compound; symmetry; case; functional; remark; result; measured
OsCuAl; P4/nmm; -; SCAN; doubtful: it includes the strain energy of another functional's geometry; heat of formation -0.29 eV per atom; -
InAlSe₃; C2/m; -; SevenNet-l3i5+D3(BJ) (machine-learned potential); -; "modulus of rigidity (Hill average) 10.90 GPa; isotropic Young's modulus in the Voigt–Reuss–Hill (VRH) scheme 28.47 GPa; ν_VRH 0.306"; -
MgZn₅Se₄Te₂; P31m; -; GGA-PBEsol; -; θ_D^el 243.2 K; -
CoAl₃; P4/mmm; in the TiAl₃ lattice; GGA-PBEsol; -; "electronic density of states near the Fermi level (within about 0.2 eV) 0.491 states/eV per atom; average electron speed at the Fermi level 5.861 10⁵ m/s; unscreened plasma energy averaged over polarisation directions 6.656 eV; intraband plasma energy for polarisation parallel to the basal plane 6.822 eV; c-axis unscreened plasma energy 6.312 eV; ⟨ρλ⟩ (orientational average) 9.596 10⁻¹⁶ Ω m²"; -
Si4GeSn3; Cm; -3% uniaxial strain along [100]; r²SCAN; without LO-TO splitting; highest optical phonon frequency at Γ 432 1/cm; -
platinum monosilicide; C2/m; -; GGA-PBEsol; -; cell volume per atom 16.0 Å³/atom; PtSi (Pnma): volume = 14.95 Å³/atom (diffraction)
Ba₂N₂Cl; C2/c; -; HSE; -; computed E_gap 0.00 eV; -
La3YS6; P3m1; -; GGA-PBEsol; doubtful; average electron effective mass 0.58 m_e; -